DFT results

r2SCAN predicts that rock-salt ScN (space group Fm-3m) has an electronic permittivity by r2SCAN of 10.27. Experimentally, ScN (Fm-3m) has an electronic permittivity of 8.3 (film, spectroscopic ellipsometry).